Calculations on potassium germanium trichloride (KGeCl₃) (Pna2₁) with HSE06 yield a computed direct band gap of 3.46 eV.

In experiments on BaSnS2 (monoclinic, P21/c), the band gap is 2.4 eV. Calculations on BaSnS₂ (P2₁/m) with vdW-DF-cx yield a computed direct band gap of 0.86 eV.

Calculations on AgMg₂InTe₄ (I4̄2m) with HSE06 yield a computed direct band gap of 2.01 eV.

With HSE06, we obtain for Rb3MoHO4 (I4/mcm) a computed direct band gap of 2.96 eV.

With HSE06, we obtain for yttrium tungstate (Y₂W₃O₁₂) (R32) a computed direct band gap of 6.22 eV.

Calculations on potassium lutetium sulfide (KLuS₂) (R3̄m) with HSE06 yield a computed direct band gap of 4.26 eV.

Calculations on Rb₂AgSbCl₆ (P2₁/c) with HSE06 yield a computed direct band gap of 3.22 eV.

Calculations on CaPb₂UO₆ (P2₁/c) with r²SCAN yield a computed direct band gap of 1.91 eV.

Calculations on La₂LuScO₆ (C2/m) with HSE06 yield a computed direct band gap of 5.48 eV.

Experimentally, K2Ca(CO3)2 (R-3m) has a density of 2.61 g/cm³ (buetschliite). With HSE06+D3, we obtain for bütschliite K₂Ca(CO₃)₂ a computed direct band gap of 6.41 eV, a theoretical density of 2.68 g/cc and an energy above the convex hull of competing phases of -18 meV/atom.

Calculations on Rb₃LaF₆ (P2₁/c) with r²SCAN yield a computed direct band gap of 6.84 eV.

With HSE06, we obtain for RbLaV₂O₇ (P6₃/mmc) a computed direct band gap of 4.70 eV.

Calculations on KLuSnO₄ (P2₁/c) with HSE06 yield a computed direct band gap of 4.07 eV.

With HSE06, we obtain for Rb₂Na₂In₂O₃ (P1̄) a computed direct band gap of 1.71 eV.

With HSE06, we obtain for caesium hexafluorosilicate (Cs₂SiF₆) (Fm3̄m) a computed direct band gap of 9.33 eV.

In the lab, Mg2SiO4 (forsterite, Pnma) shows a band gap of 8.8 eV. Calculations on magnesium orthosilicate (Mg₂SiO₄) (Fddd) with r²SCAN yield a computed direct band gap of 5.16 eV.

With HSE06, we obtain for KNaPo₂ (P6₃/mmc) a computed direct band gap of 0.45 eV.

With r2SCAN+rVV10, we obtain for CsCe₂As₃ (P3̄m1) a computed direct band gap of 0.75 eV.

Calculations on Cu3TaTeSe2S (Cm) with HSE06 yield a computed direct band gap of 2.75 eV.

In the lab, CsSnBr2Cl (alloy, Pm-3m) shows a band gap of 2.1 eV (diffuse reflectance). With HSE06, we obtain for CsSnBr₂Cl (Pnma) a computed direct band gap of 3.68 eV.

Calculations on K₂ZnO₂ (Ibam) with HSE06 yield a computed direct band gap of 3.81 eV.

Calculations on Zr2ON2 (Iba2) with r²SCAN yield a computed direct band gap of 2.40 eV.

Experimentally, AgInTe2 (I-42d) has a smallest direct gap of 1.12 eV (300 K, absorption) and a density of 6.12 g/cm³ (chalcopyrite, X-ray). With r2SCANh, we obtain for chalcopyrite silver indium telluride a computed direct band gap of 1.07 eV and a theoretical density of 5.85 g/cc.

Calculations on TlInCl₄ (I4̄2m) with HSE06 yield a computed direct band gap of 5.02 eV.